| Formula | Space group | Case | measured | Method | Remark | Result |
|---|---|---|---|---|---|---|
| germanium(II) selenide | - | isolated sheet | - | PBEsol | doubtful | CBM effective mass 0.12 m₀ |
| La2FeAlO6 | P4/mmm | - | - | r2SCAN | - | DOS within ~0.2 eV of E_F 0.233 states/eV per atom; spin polarization near E_F -52.44 % |
| FeCo2Si | Fm-3m | -1% biaxial strain in the (001) plane | unstrained FeCo2Si (L2_1 full Heusler, Fm-3m): ordered moment 2.6 μB (for Fe, 300 K, XMCD at L2) | PBEsol | - | DOS within ~0.2 eV of E_F 0.890 states/eV per atom; mean magnitude of the group velocity on the Fermi surface 2.619 10⁵ m/s; spin polarization near E_F -57.74 %; max. atomic spin moment m_s 2.662 Bohr magnetons; energy relative to the unstrained structure 1.031 meV atom⁻¹; mean in-plane normal stress in the tension-positive convention -1.047 GPa |
| Ag3ScF2Cl4 | I4/mmm | - | - | PET-MAD-S 1.6 (machine-learned potential) | - | mean atomic volume 28.1 Å3/atom |
| common salt | - | at 2 GPa | NaCl (Fm-3m) at ambient pressure: band gap 8.97 eV | r2SCAN | - | calculated energy gap 6.33 eV |
| SrAg2Si2 | I4/mmm | -1% biaxial strain in the (001) plane | - | PET-OMAD-S (machine-learned potential) | without LO-TO splitting | maximum zone-center phonon frequency (no LO-TO splitting) 409 1/cm |
| InGa2N3 | P3m1 | - | - | LDA | - | mean atomic volume 12.5 Å3/atom |
| Fe6HgSi4 | R-3m | - | - | PBE | - | formation energy per atom -0.07 eV atom⁻¹ |
| monostrontium ruthenate | Cmcm | at 5 GPa | - | PBE | - | N(E_F) 0.422 states/eV per atom |
| AgInFe4O8 | F-43m | - | - | MACE-MPA-0 (machine-learned potential) | not the ground state | mean atomic volume 12.3 Å3/atom |
| Co10NiCu | P3m1 | - | - | PET-OMat-S (machine-learned potential) | - | mean atomic volume 10.9 Å3/atom |
| Mo2SeTe3 | P3m1 | - | - | rev-vdW-DF2 | - | CBM effective mass 0.51 m₀ |
| WPtSe4 | P2/m | - | - | LDA | doubtful: it includes the strain energy of another functional's geometry | formation energy per atom -0.21 eV atom⁻¹ |
| HfSi3O8 | P3 | - | - | HSE06 | - | calculated energy gap 6.69 eV |
| Ba2ZrTiO6 | P4/mmm | +2.25% shear strain between [001] and [100] | - | HSE06 | - | calculated minimum vertical band gap 3.786 eV |
| Ba2SrIrO6 | Fm-3m | - | - | PBE | not the ground state; doubtful: it includes the strain energy of another functional's geometry | formation energy per atom -2.03 eV atom⁻¹ |